* InGaN2 (space group Cm): PBEsol formation energy per atom -0.25 eV atom⁻¹
* ordered Ga0.5Al0.5N (space group Pmc21), -3% uniaxial strain along [010]: GW (G0W0@PBE) calculated minimum direct energy gap 4.363 eV
* TaSiC2 (space group P63mc): LDA formation energy per atom 0.11 eV atom⁻¹
* YF3 (space group R-3c): PBEsol static dielectric constant 6.3 [experiment: YF3 (Pnma): static permittivity = 15.8 (along c, 295 K, polarized infrared reflectance)]
* FeGa4 (space group Im-3m): PBE (remark: doubtful) N(E) within ~0.4 eV of EF 0.747 states/eV per atom
* K2CuAsCl6 (space group Fm-3m): PBEsol cell volume per atom 23.9 Å³/atom
* HfZr3C2N2 (space group Pmm2): PET-OMat-S (machine-learned potential) Voigt–Reuss–Hill shear modulus 155.6 GPa, E_VRH 381.4 GPa, polycrystalline Poisson's ratio ν (Hill average) 0.225, speed of sound (longitudinal, polycrystalline) 7.240 km/s, transverse acoustic velocity vT in polycrystalline form 4.311 km/s, Debye temperature (elastic) 612.3 K
* LiAuSn (space group P63/mmc): PBE cell volume per atom 19.9 Å³/atom [experiment: volume = 19.01 Å³/atom (diffraction)]
* ordered In0.25Ga0.25Al0.5Sb (space group Pmm2): MACE-MPA-0+D3(BJ) (machine-learned potential) (remark: without LO-TO splitting) highest optical phonon frequency at Γ 297 cm⁻¹
* beta-Y2Si2O7: PBEsol density ρ 4.034 g cm⁻³, mean nearest-neighbor separation 1.744 Å, a-axis length 6.855 Å, unit-cell parameter b 8.965 Å, cell length c 4.736 Å, β (conventional cell) 101.8 degrees [experiment: density = 4.02 g/cm³ (β, theoretical (X-ray) density), a = 6.875, b = 8.97, c = 4.721 Å (powder diffraction, on the paper's own axes)]
* VF2 (space group P42/mnm), -0.5% biaxial strain in the (001) plane: mBJ magnetic moment 1.00 μ_B/atom
* IrNiCu2 (space group P4mm): PBE formation energy per atom 0.07 eV atom⁻¹
* M-YTaO4: PBE (remark: doubtful: it includes the strain energy of another functional's geometry) energy per atom referenced to the P2/c structure 5.27 meV per atom
* BiSbSe3, 2D sheet: PBE mean nearest-neighbor separation 2.881 Å, thickness excluding van der Waals radii 6.974 Å, a-axis length 4.117 Å, first-shell ⟨d⟩ at the Se site 2.952 Å
* TaNbVN3 (space group P3m1), +1.5% uniaxial strain along [0001]: LDA a-axis length 2.843 Å, cell length c 8.405 Å, density ρ 10.35 g cm⁻³, mean nearest-neighbor separation 2.141 Å, shortest center-to-vertex distance in the V coordination polyhedron 2.090 Å, longest V bond length in the first coordination shell 2.097 Å
* Cd3BeS2Se2 (space group Cmm2): PBEsol cell volume per atom 23.2 Å³/atom
* BaPbHf2O6 (space group Amm2): PBEsol cell volume per atom 14.2 Å³/atom
* ordered Sn0.75Ge0.25O2 (space group Cm): optB88-vdW calculated minimum direct energy gap 0.963 eV
* W6CdSiSe6 (space group P-6): PBE formation energy per atom -0.02 eV atom⁻¹
* Ge3SiC (space group R3m), -1% uniaxial strain along [0001]: PET-OMat-S (machine-learned potential) strain energy 1.081 meV per atom, tension-positive uniaxial stress -1.857 GPa
* willemite-II Si3N4 (space group I-43d), +2% uniaxial strain along [001]: GFN1-xTB (tight binding) cell volume per atom 10.5 Å³/atom [experiment: unstrained Si3N4 (P63/m): volume = 10.39 Å³/atom (200 K, diffraction)]
* 3C-SiC (space group F-43m), at 4 GPa: B3PW91 calculated minimum direct energy gap 6.216 eV [experiment: SiC (cubic, F-43m) at ambient pressure: smallest direct gap = 6.0 eV (300 K)]
* ordered In0.5Ga0.25Al0.25N (space group P3m1), -1.2% uniaxial strain along [0001]: PET-MAD-S 1.6+D3(BJ) (machine-learned potential) cell volume per atom 13.0 Å³/atom
* GaAl5P6 (space group Cm), -2.4% uniaxial strain along [010], other dimensions held: SevenNet-0 (machine-learned potential) strain energy 4.901 meV per atom, tension-positive uniaxial stress -3.217 GPa